{"formula": "RbCoCrF6", "sg": "F-43m, no. 216", "xc": "r2SCAN+U", "density [g/cm³]": 4.06, "energy above competing phases [meV/atom]": 39}
{"formula": "Sr2Ag2ZrS5", "sg": "C2/m, no. 12", "xc": "r²SCAN", "density [g/cm³]": 4.73, "energy above competing phases [meV/atom]": 13, "cohesive energy [eV/atom]": 4.54}
{"formula": "SrCN2", "sg": "I4/mcm, no. 140", "xc": "r²SCAN", "energy of formation [eV/atom]": -0.95, "experiment": "SrCN2 (phase not stated): formation enthalpy -72.5 kcal/mol (298 K)"}
{"formula": "L12 Ni3Pd", "sg": "Pm-3m, no. 221", "xc": "r²SCAN", "largest atomic moment [μB]": 0.88, "magnetisation [T]": 0.67, "size of the spin polarisation at Fermi level [%]": 78, "lead of parallel spins over the best other order [meV per magnetic atom]": 89, "experiment": "Ni0.75Pd0.25 (alloy, Fm-3m): saturation moment per atom 0.59 μB"}
{"formula": "Cs2AcBr5", "sg": "C2/c", "xc": "r2SCAN+rVV10", "net moment [μB/atom]": 0.00}
{"formula": "Mn2CoZnC", "sg": "P4/mmm, no. 123", "xc": "PBE", "largest atomic moment [μB]": 1.94, "magnetisation [T]": 0.00, "size of the spin polarisation at Fermi level [%]": 0.0, "lead of parallel spins over the best other order [meV per magnetic atom]": -17}
{"formula": "Sm3Bi", "sg": "I-4, no. 82", "xc": "r²SCAN", "volume [Å³/atom]": 32.9}
{"formula": "Ba4LaBiSe4", "sg": "P4/nmm, no. 129", "xc": "PBE", "net moment [μB/atom]": 0.00}
{"formula": "PbThF6", "sg": "Pmma, no. 51", "xc": "r2SCAN+rVV10", "density [g/cm³]": 8.41, "energy above competing phases [meV/atom]": -30, "cohesive energy [eV/atom]": 5.64}
{"formula": "K2AgPdF6", "sg": "I4/m, no. 87", "xc": "r²SCAN", "volume [Å³/atom]": 15.6}
{"formula": "Na5Hg2", "sg": "C2/c, no. 15", "xc": "PBE", "energy of formation [eV/atom]": -0.17, "experiment": "Na5Hg2 (phase not stated): formation enthalpy -93.8 kJ/mol"}
{"formula": "SrRh2B2", "sg": "Fddd", "xc": "r²SCAN", "shear modulus [GPa]": 63, "Young's modulus [GPa]": 166}